Calculated properties

Q: What does vdW-DF2 give for B1 ZrN?
A: The V/N is 12.9 A^3/atom.
Experiment gives it a volume of 11.99 Å³/atom (diffraction).

Q: What does PBE+U give for Li$_4$Cr$_2$O$_5$ [Fddd]?
A: The cell parameter a is 5.755 Å, the lattice parameter b is 8.521 Å and the lattice parameter c is 18.16 Å.

Task: estimate the PET-MAD-S 1.6 (machine-learned potential) result for rhombohedral Ba$_2$BiTaO$_6$ (-2% biaxial strain in the (0001) plane).
Answer: V/N 15.5 A^3/atom

Task: estimate the PBE result for ellisite (Tl$_3$AsS$_3$) [R3m].
Answer: V/N 29.2 A^3/atom
Experiment gives it a volume of 26.41 Å³/atom (diffraction).

Q: What does PET-OMAD-S (machine-learned potential) give for In$_2$Ga$_3$P$_5$ [R3m]?
A: The V/N is 22.2 A^3/atom.

Task: estimate the PBE result for Sn$_2$SSe [R-3m].
Answer: V/N 26.4 A^3/atom

Task: estimate the HSE06 result for a sheet of SnSe.
Answer: electron affinity χ 3.36 eV

Q: What does mBJ give for CdFeC$_2$O$_6$ [R-3] (on the lattice of CaCdC2O6)?
A: The magnetic moment is 0.40 μ_B/atom.

Task: estimate the r2SCAN result for cubic SrCl$_2$ (on the lattice of BaCl2).
Answer: computed band-gap energy 5.52 eV
Experiment gives unstrained SrCl2 (Fm-3m) a band gap of 7.5 eV (Cl K and L2).

Task: estimate the LDA result for Y$_6$InGaN$_8$ [C2/m].
Answer: orientationally averaged effective hole mass (harmonic average) 0.619 m_0

Task: estimate the PBEsol result for W$_2$RuFe$_3$ [Ama2] (+0.5% biaxial strain in the (010) plane).
Answer: magnetic moment 0.36 μ_B/atom

Q: What does PBEsol+SOC give for an atomically thin sheet of LiBr?
A: The IP is 7.22 eV.

Task: estimate the PBE result for Ge$_8$Si$_7$C [Cm] (-0.8% uniaxial strain along [001]).
Answer: computed band-gap energy 0.00 eV

Task: estimate the PBE result for TiRuIrAl [P4mm] (+1.5% uniaxial strain along [001]).
Answer: minimum optical phonon frequency ω$_{min}$ at the Γ point (imaginary modes negative) 135.2 cm-1

Task: estimate the rSCAN result for wurtzite CdS [P63mc].
Answer: computed band-gap energy 1.44 eV
Experiment gives it a band gap of 2.42 eV (wurtzite, at Γ).

Q: What does PBEsol give for CrN [I4/mmm] (+2% uniaxial strain along [001])?
A: The V/N is 8.6 A^3/atom.
Experiment gives unstrained CrN (Fm-3m) a volume of 8.92 Å³/atom (diffraction).

Q: What does r2SCAN give for hexagonal GdCu$_5$ (+2% biaxial strain in the (0001) plane) (remark: doubtful)?
A: The N(E$_F$) is 0.783 states/eV per atom, the spin polarisation in the vicinity of the Fermi level is -39.55 % and the average in-plane stress (σ$_{xx}$ + σ$_{yy}$)/2 (tensile > 0) is 2.167 GPa.

Task: estimate the GFN1-xTB (tight binding) result for beta-Si$_3$N$_4$ (-1% biaxial strain in the (0001) plane).
Answer: V/N 11.2 A^3/atom
Experiment gives unstrained Si3N4 (P63/m) a volume of 10.39 Å³/atom (200 K, diffraction).

Task: estimate the Stillinger-Weber (force field) result for CdHgSe2 [P-4m2] (at 4 GPa).
Answer: V/N 26.1 A^3/atom

Task: estimate the PBE result for NbTi$_3$Si$_2$Ge$_2$ [Pmmm] (+1.5% uniaxial strain along [010]) (remark: doubtful: the k-mesh, or the interpolation on it, may be too coarse).
Answer: DOS near E$_F$ (about ±0.2 eV) 0.604 states/eV per atom

Task: estimate the HSE06 result for SrTiO$_3$ [P4mm].
Answer: computed band-gap energy 3.28 eV
When SrTiO3 (perovskite, Pm-3m) is measured, the band gap is 3.3 eV.

Q: What does TASK give for cubic SrZrO3 [Pm-3m]?
A: The computed band-gap energy is 4.63 eV.

Q: What does rSCAN give for GeHfO$_4$ [Cmmm]?
A: The computed band-gap energy is 2.17 eV.

Q: What does PBE give for YAlO$_3$ [R-3c] (-2.4% uniaxial strain along [0001])?
A: The strain energy E$_s$ is 6.114 meV per atom and the axial stress under uniaxial loading (tensile positive) is -7.938 GPa.

Task: estimate the r2SCAN+D3(BJ) result for Bi$_2$Se [P-3m1] (+1% biaxial strain in the (0001) plane).
Answer: strain perpendicular to the (0001) plane -1.055 %

Task: estimate the PBE result for Sc$_2$Mn$_2$N$_3$Cl$_3$ [P-6m2].
Answer: DOS near E$_F$ (about ±0.2 eV) 0.188 states/eV per atom, spin polarisation in the vicinity of the Fermi level 69.38 % and maximum local spin moment 3.456 μ_B

Task: estimate the PBEsol result for BAlN$_2$ [P3m1] (remark: without LO-TO splitting).
Answer: highest-frequency Γ mode without LO–TO splitting 1140 cm-1

Q: What does PBE give for Ba2ZrSi2O8 [P4bm] (+3% biaxial strain in the (001) plane, other dimensions held) (remark: doubtful)?
A: The orientationally averaged effective hole mass (harmonic average) is 3.268 m_0.

Task: estimate the CHGNet 0.3.0 (machine-learned potential) result for rock-salt InN [Fm-3m].
Answer: polycrystalline shear modulus in the Voigt-Reuss-Hill approximation 34.48 GPa, E$_{VRH}$ 92.68 GPa, single-crystal elastic constant C11 133.4 GPa, single-crystal elastic constant C12 81.92 GPa, single-crystal elastic constant C44 41.95 GPa and Poisson's ratio (Voigt–Reuss–Hill average) 0.344

Task: estimate the r2SCAN result for W$_2$SO$_9$ [Cmmm] (remark: doubtful).
Answer: DOS near E$_F$ (about ±0.4 eV) 0.115 states/eV per atom

Task: estimate the LDA result for GeSi$_3$C$_3$Sn [Cm].
Answer: DOS near E$_F$ (about ±0.2 eV) 0.097 states/eV per atom

Task: estimate the SevenNet-l3i5 (machine-learned potential) result for Ta3Mo3C2N [P3].
Answer: polycrystalline shear modulus in the Voigt-Reuss-Hill approximation 82.20 GPa, E$_{VRH}$ 222.1 GPa, single-crystal elastic constant C11 346.1 GPa, single-crystal elastic constant C12 194.1 GPa, single-crystal elastic constant C13 203.1 GPa and single-crystal elastic constant C33 343.6 GPa